Simulation summary

compound; space group; case; theory; remark; result; experiment
Mo1 Ru1 Ti2; P4/mmm, tetragonal; -; HSE06; -; Debye temperature from elastic constants 437.7 K; -
half-Heusler HfPtGe; F4̄3m, cubic; biaxially strained by +2.4% in the (111) plane, cell otherwise fixed; PBEsol; -; "E(ε) − E(0) 22.75 meV per atom; mean biaxial stress (tension positive) 8.140 GPa"; -
Ca3 F3 N1; P2₁/m, monoclinic; -; HSE06; -; theoretical band gap 3.42 eV; -
Mg1 Pb3 S1 Se1 Te2; Pm, monoclinic; -; mBJ; -; theoretical minimum vertical band gap 1.631 eV; -
Pb3CdTe4; C2/m; -; r²SCAN; -; electron effective mass m* 0.17 m₀; -
Ag5 In1; R32, rhombohedral; -; r²SCAN; -; intrinsic resistivity at 300 K 4.9 μΩ·cm; -
ordered AgAl₀.₅In₀.₅Se₀.₅S₁.₅; P1, triclinic; -; PBEsol; -; "hole conductivity effective mass (directional harmonic mean) 0.413 m₀; shear modulus (VRH average) 17.64 GPa; polycrystalline Young's modulus (Hill) 48.50 GPa; maximum zone-centre phonon frequency ω_max of the modelled cell 417.9 1/cm; excess enthalpy over a mechanical mixture of C2 Ag₂In₂SeS₃ and C2 Ag₂Al₂SeS₃ 1.646 meV per atom; Poisson's ratio ν_H in the Hill approximation 0.375"; -
Li2BeSiTe4; I-4; at 4 GPa; PBEsol; -; "lowest q = 0 optical phonon frequency ν_opt (minus sign if imaginary) 39.80 1/cm; mean electronic dielectric constant ε_∞ 7.594; isotropically averaged refractive index n(λ → ∞) 2.756; optical anisotropy Δn (n_e − n_o) 0.045"; -
post-perovskite CaSnO₃; -; +2% axial strain along [100] at fixed cross-section; r²SCAN; -; "lowest q = 0 optical phonon frequency ν_opt (minus sign if imaginary) 87.80 1/cm; mean electronic dielectric constant ε_∞ 3.963; isotropically averaged refractive index n(λ → ∞) 1.991"; -
BaBi2Al2O7; R32; -0.75% biaxial strain in the (0001) plane; HSE06; -; "unit-cell parameter a 5.483 Å; unit-cell parameter c 24.39 Å; ρ 5.658 g cm⁻³; average nearest-neighbor distance 1.887 Å; shortest Bi nearest-neighbour distance 2.055 Å; maximum distance from Bi to its first-shell neighbors 2.055 Å"; -
LiScPtSn; F-43m; +2% biaxial strain in the (001) plane; LDA; -; "E(ε) − E(0) 6.229 meV per atom; mean biaxial stress (tension positive) 3.087 GPa"; -
Be4 Cd1 S4 Se1; R3m, rhombohedral; -; PBEsol; without LO-TO splitting; highest Γ-point phonon frequency 632 1/cm; -
Mo2 S2 Se4 W1; Cm, monoclinic; -; PBEsol+DMFT; -; "largest paramagnetic-state d-shell local moment at long times 0.000 μB; maximum instantaneous local moment of a d shell 1.750 μB"; -
Hf1 In3 N3 Zr5; Cm, monoclinic; -; r²SCAN; -; avg. NN distance at the In site (13 neighbors) 3.242 Å; -
In5N2PSb2; Cm; -; r²SCAN; -; D(E) averaged from about 0.4 eV below to about 0.4 eV above E_F 0.106 states/eV per atom; -
ordered In₀.₈Ga₀.₂As₀.₄Sb₀.₆; R3m, rhombohedral; -; PET-OMat-S (machine-learned potential); -; cell volume per atom 32.5 Å³/atom; -
Ir1 Rh2 W1; Cmcm, orthorhombic; -; PET-OMat-S (machine-learned potential); -; compression modulus 310 GPa; -
Te2P2Se; R-3m; -; PBEsol+D3; -; lowest q = 0 optical phonon frequency ν_opt (minus sign if imaginary) 66.99 1/cm; -
Be1 Cd1 S1 Se1; Pmn2₁, orthorhombic; -; LDA; doubtful: it includes the strain energy of another functional's geometry; E_f -0.74 eV atom⁻¹; -
In1 Sb1 Se2; R3m, rhombohedral; using the AlInSe₂ cell parameters; PBEsol; -; "D(E) averaged from about 0.2 eV below to about 0.2 eV above E_F 0.287 states/eV per atom; average Fermi velocity 8.175 10⁵ m/s"; -
Br1 Cl5 K1 V1; Imm2, orthorhombic; -; PBEsol; -; maximum zone-centre phonon frequency ω_max of the modelled cell 361.6 1/cm; -
Heusler MnCo₂Ge; -; -; PBEsol; -; cell volume per atom 11.3 Å³/atom; -
Al1 Pd3 Zn2; Cmmm, orthorhombic; using the Cu₃Zn₂Al cell parameters; vdW-DF-C09; -; theoretical band gap 0.00 eV; -
Al2 Cu4 Hf1 Y1; P6̄m2, hexagonal; -; MACE-MPA-0 (machine-learned potential); -; cell volume per atom 16.4 Å³/atom; -
tetragonal Ru₂Ge₃; -; -; PBEsol; -; cell volume per atom 15.1 Å³/atom; volume 14.76 Å³/atom (diffraction)
Pt3 S1; Cmcm, orthorhombic; -; r²SCAN; -; D(E) averaged from about 0.2 eV below to about 0.2 eV above E_F 0.607 states/eV per atom; -
ordered MgS₀.₂₅Se₀.₂₅Te₀.₅; P3m1, trigonal; -; PET-OMAD-S (machine-learned potential); -; compression modulus 41 GPa; -
Cs1 K1 Li2 S4 Zr1; P2, monoclinic; -; r²SCAN; without LO-TO splitting; highest Γ-point phonon frequency 450 1/cm; -
Au1 H2 Li1; R3̄m, rhombohedral; -; vdW-DF2; -; compression modulus 29 GPa; -
ordered Hg₀.₇₅Zn₀.₂₅Se₀.₅Te₀.₅; R3m, rhombohedral; -; PET-OMat-S (machine-learned potential); -; "shear modulus (VRH average) 14.67 GPa; polycrystalline Young's modulus (Hill) 39.08 GPa; C11 62.36 GPa; C12 28.14 GPa; C13 24.65 GPa; C33 69.02 GPa"; -
ordered RbAuSe₀.₅S₁.₅; Amm2, orthorhombic; -; WC; -; E_f -0.62 eV atom⁻¹; -
F2 Fe2 O1 Pb2 S2; I4/mmm, tetragonal; -3% isotropic strain within the (001) plane; HSE06; -; "maximum spin magnetic moment on a single atom 3.427 μB; E(ε) − E(0) 18.77 meV per atom; mean biaxial stress (tension positive) -6.194 GPa"; -